Simulation summary

BaZnOSe (P6₃mc) by GGA-PBEsol -> elastic Debye temperature 251.2 K
ordered Mg₀.₄Cd₀.₆Te (I4̄m2), +1.6% uniaxial strain parallel to [100] by HSE -> computed band gap 2.08 eV; vs experiment: Mg0.4Cd0.6Te (alloy, F-43m): band gap = 2.35 eV (film, 5 K)
AgCuHgGeS₄ (I4̄) by r²SCAN (remark: without LO-TO splitting) -> highest zone-center phonon frequency 365 cm-1
Ta₂WReP₄ (P6̄m2) by AM05 (remark: doubtful: it includes the strain energy of another functional's geometry) -> formation energy -0.66 eV/atom
Ca₃Nb₂O₈ (C2/m) by r2SCAN+D3(BJ)-ATM -> hole mass (harmonic mean over directions) 1.744 m_e
K₂Ag₂SeTe (P6̄m2) by N12 -> computed band gap 0.00 eV
ZnInPTe (R3m) by r²SCAN -> volume 27.1 Å³/atom
ScAu4 (I4/m), +0.8% uniaxial strain along [110] by r²SCAN -> lattice constant c 4.034 Å, density 15.58 g/cm³, mean distance to the nearest neighbour 2.883 Å, shortest distance from Au to its first shell of neighbours 2.877 Å, longest distance from Au to its first shell of neighbours 3.029 Å, mean transverse strain -0.285 %
InGa2Si (Pmmm), on the lattice of InGa2Al by r²SCAN (remark: doubtful: the k-mesh, or the interpolation on it, may be too coarse) -> density of states within about 0.2 eV of the Fermi level 0.415 states/eV per atom, mean Fermi velocity 10.21 10⁵ m/s
HfAuGa (F4̄3m) by PET-OMAD-S (machine-learned potential) -> lowest optical phonon at the zone centre (negative if imaginary) 159.3 cm⁻¹, mean lattice thermal conductivity at 300 K 14.74 W/(m K), mean lattice thermal conductivity at 300 K with a single isotope of each element 14.85 W/(m K)
body-centered cubic strontium by RPA@r2SCAN -> energy relative to the fcc structure 15.70 meV/atom
YIn₆GaN₈ (P3m1) by GGA-PBEsol -> shear modulus (Hill average) 48.48 GPa, Young's modulus (Hill average) 129.9 GPa, elastic constant C11 210.4 GPa, elastic constant C12 102.6 GPa, elastic constant C13 91.67 GPa
FeMn2Pt (P4/mmm) by PET-OMat-S (machine-learned potential) -> elastic constant C44 102.3 GPa, Poisson's ratio (Hill average) 0.199, longitudinal speed of sound in a polycrystal 4.273 km/s, transverse speed of sound in a polycrystal 2.619 km/s, elastic Debye temperature 366.7 K
InGaB2P4 (Amm2) by PET-MAD-S 1.6 (machine-learned potential) -> lowest optical phonon at the zone centre (negative if imaginary) 76.25 cm⁻¹
Y₂AlSi₃ (Imm2) by GGA-PBEsol -> formation energy -0.63 eV/atom
HfZr2Pt3Ga3 (Amm2) by LDA -> density of states within about 0.2 eV of the Fermi level 0.264 states/eV per atom